formula & symmetry & system & theory & remark & highest phonon wavenumber at q = 0 (without LO–TO splitting) [1/cm] & observed \\
\hline
2H-CuGaO2 & P63/mmc & -1.5% biaxial strain in the (0001) plane & WC & without LO-TO splitting & 761 & unstrained CuGaO2 (rhombohedral delafossite, R-3m): highest zone-centre phonon = 729 cm⁻¹ (Raman spectroscopy) \\
BN & Fmm2, No. 42 & +2% uniaxial deformation along [010] & rev-vdW-DF2 & without LO-TO splitting & 1342 & unstrained BN (hexagonal, AA' stacking, P63/mmc): highest zone-centre phonon = 1366 cm⁻¹ (Raman spectroscopy) \\
ordered GeS$_{0.5}$Te$_{0.5}$ & Pm, No. 6 & +4.5% shear deformation between [001] and [010] & WC & without LO-TO splitting & 235 & - \\
chalcopyrite AgGaS$_{2}$ & I$\bar{4}$2d, No. 122 & - & GGA-PBEsol & without LO-TO splitting & 351 & highest zone-centre phonon = 368 cm⁻¹ (a transverse E mode) \\